First-principles data

GGA-PBE gives orthorhombic VLiCs2O4 (Cmc21, no. 36) a mean atomic volume of 19.8 Å3/atom. When it is measured, the volume is 19.02 Å³/atom (diffraction).